Simulation summary

Compound & Symmetry & Case & measured & Method & Calculated band gap [eV] \\
\hline
BiHf$_2$KO$_6$ & Amm2 & started as Cm & - & GGA-PBE & 3.49 \\
BrClRb$_2$ & P4mm & - & - & rSCAN & 4.70 \\
AlB2-type niobium diboride & P6/mmm & - & band gap = 0 eV (a metal, no gap) & GGA-PBEsol & 0.00 \\
Al$_2$InSb$_3$ & I-4m2 & - & - & GW (G0W0 from PBEsol) & 1.44 \\
gamma-copper monochloride & - & +3% uniaxial strain along [110] & unstrained CuCl (zincblende, F-43m): band gap = 3.4 eV & GGA-PBE & 0.50 \\
MgO$_4$Ti$_2$ & Fd-3m & - & - & LDA & 0.00 \\
PdTe$_2$ (palladium ditelluride) & - & freestanding sheet, -1% biaxial strain in its plane & - & HSE06@PBE & 1.86 \\
As$_3$Ga$_4$P & Pmm2 & - & As3Ga4P (alloy, F-43m): band gap = 1.72 eV (film, photoluminescence) & PBE0@PBE & 2.33 \\